With HSEsol, we obtain for chalcanthite (CuSO$_{4}$·5H$_{2}$O) a calculated min. direct gap of 4.53 eV.
Calculations on Fe1 Ge1 H6 O6 (space group P1) with r2SCAN+U yield a spin magnetic moment of Fe of 3.52 μB.
Calculations on B2 YMg with r²SCAN yield a V/N of 27.7 Å3/atom. In the lab, it shows a volume of 27.20 Å³/atom (diffraction).
With OFR2, we obtain for zinc-blende CuBr a G$_{iso}$ of 11.2 GPa, a Young's modulus of a randomly oriented polycrystal of 31.5 GPa, an isotropic Poisson ratio ν of 0.408, an elastic stiffness coefficient c$_{11}$ of 65.2 GPa, an elastic stiffness coefficient c$_{12}$ of 52.8 GPa and an elastic stiffness coefficient c$_{13}$ of 52.8 GPa. In experiments on it, the C11 is 43.5 GPa and the C12 is 34.9 GPa.